Simulation summary

compound, space group, case, method, volume [Å³ per atom], lab value
1T-TiSe2, P-3m1, 0.5 GPa, PBE+D3(BJ), 20, TiSe2 (P-3m1) at ambient pressure: volume = 21.60 Å³/atom (diffraction)